First-principles data

Task: estimate the PET-OMat result for B2 NdZn.
Answer: thermal pressure coefficient at room temperature from a machine-learning potential 2.29 MPa/K

Task: estimate the r²SCAN+rVV10 result for HfTaPb$_{5}$Te (P4/nmm).
Answer: E$_{form}$ -0.17 eV atom⁻¹

Task: estimate the r²SCAN+rVV10 result for Hf$_{2}$In$_{3}$C (P$\bar{3}$m1).
Answer: largest principal plasma frequency 6.69 eV and plasma frequency anisotropy (ω$_{p}$,max − ω$_{p}$,min) 4.63 eV

Q: What does r²SCAN give for CuReN$_{2}$ (P6$_{3}$/mmc) (spin polarization neglected)?
A: The modulus of rigidity is 116 GPa and the Young's modulus of elasticity is 306 GPa.

Q: What does r²SCAN+rVV10 give for MgGa$_{2}$Br$_{8}$ (C2/m)?
A: The net spin moment is 0.00 μ_B/atom.

As measured, BaTeO3 (P21/m) has an optical gap of 3.8 eV (from a Tauc plot for direct transitions, at an unstated temperature, by diffuse reflectance, on a powder).
Task: estimate the r²SCAN result for barium tellurite (C2/c).
Answer: calculated bandgap 2.93 eV

Task: estimate the HSE06 result for tetragonal yttrium niobate.
Answer: net spin moment 0.00 μ_B/atom

Experiment gives GeSe (Pnma) a band gap of 1.13 eV (single crystal, room-temperature absorption).
Task: estimate the HSE06 result for germanium selenide (Pmmn).
Answer: calculated bandgap 0.26 eV

Task: estimate the PBEsol result for LiPdBi (F$\bar{4}$3m).
Answer: bulk resistivity at room temperature 13.6 μΩ·cm

Task: estimate the r²SCAN+rVV10 result for LiSr$_{2}$Sn$_{3}$ (Cmcm).
Answer: mean atomic volume 32.2 A^3/atom

Task: estimate the r²SCAN+rVV10, averaged at 300 K result for AgMgScI$_{6}$ (R3).
Answer: average effective mass of holes 3.02 m_e

Task: estimate the r²SCAN+rVV10, harmonic result for CsBaSb (P6$_{3}$/mmc) (element: Ba).
Answer: r2SCAN frequency of the lowest optical mode at Γ (negative values denote imaginary frequencies) 42 cm^-1, frequency of the top phonon branch at Γ at the r2SCAN level, ignoring LO-TO splitting 100 cm^-1, minimum r2SCAN phonon frequency at cell-doubling zone-boundary points (negative if imaginary) 24 cm^-1, softest unstable phonon frequency calculated with the r2SCAN functional (negative, or 0 if there is none) 0 cm^-1, upper limit of the r2SCAN phonon spectrum 128 cm^-1 and r²SCAN mean phonon frequency 68 cm^-1

Q: What does r²SCAN give for AgPbO$_{2}$ (R$\bar{3}$m)?
A: The majority-minus-minority spin polarisation of the current is 0.0 %, the lowest intraband plasma frequency over all polarization directions is 3.65 eV, the largest principal plasma frequency is 4.19 eV, the resistivity × mean free path (ρλ) is 13.8 10⁻¹⁶ Ω m², the product of bulk resistivity and mean free path along the most favourable axis is 12.9 10⁻¹⁶ Ω m² and the ρλ along the worst axis is 16.0 10⁻¹⁶ Ω m².

Task: estimate the vdW-DF-cx result for NbReO$_{6}$ (R3).
Answer: E$_{form}$ -2.07 eV atom⁻¹

Task: estimate the r²SCAN result for K$_{2}$ZnTe$_{2}$ (Ibam).
Answer: net spin moment 0.00 μ_B/atom

Task: estimate the HSE06 result for Sc(IO3)(SeO3) (P3).
Answer: calculated minimum vertical gap between the valence and conduction bands 4.86 eV

Task: estimate the r²SCAN+rVV10 result for RbB$_{2}$F$_{7}$ (C2).
Answer: E$_{form}$ -3.16 eV atom⁻¹

Q: What does isotropic Eliashberg theory in PBEsol give for LaIr$_{3}$Al$_{2}$ (P6/mmm)?
A: The isotropic Eliashberg T$_{c}$ is 7.8 K.

Q: What does r²SCAN give for CsBrF (I4/mmm) (remark: without LO-TO splitting)?
A: The maximum zone-center phonon frequency (no LO-TO splitting) is 274 cm^-1.

Q: What does r²SCAN+rVV10 give for Li2VO2N (C2/m)?
A: The mean atomic volume is 10.7 A^3/atom.

Task: estimate the r²SCAN result for LaCo2B2 (I4/mmm).
Answer: ρ$_{calc}$ 7.01 g/cc, energy relative to competing phases -56 meV per atom, cohesive energy of the solid 5.59 eV atom⁻¹ and DOS(E$_{F}$) 0.40 per eV per atom

Task: estimate the r²SCAN result for K5Na5Ga2O8 (Cm).
Answer: calculated bandgap 2.45 eV

As measured, KI (Fm-3m) has a formation enthalpy of -327.9 kJ/mol (compiled standard enthalpy).
Task: estimate the r²SCAN+rVV10 result for KI (Cmcm).
Answer: E$_{form}$ -1.66 eV atom⁻¹

Task: estimate the HSE06 result for RbK2LuV2O8 (P-3m1).
Answer: calculated bandgap 4.99 eV